Calculated properties

We ran r2SCAN on TiAgF6 in P-1 (+0.5% biaxial strain in the (001) plane) and found that its longest distance from Ti to its first shell of neighbours is 1.900 Å.

When antifluorite Mg₂Si (under an applied pressure of 1.5 GPa) is calculated with revTPSS, the volume is 20.7 Å³ per atom. Experimentally, Mg2Si (Fm-3m) at ambient pressure has a volume of 21.22 Å³/atom (diffraction).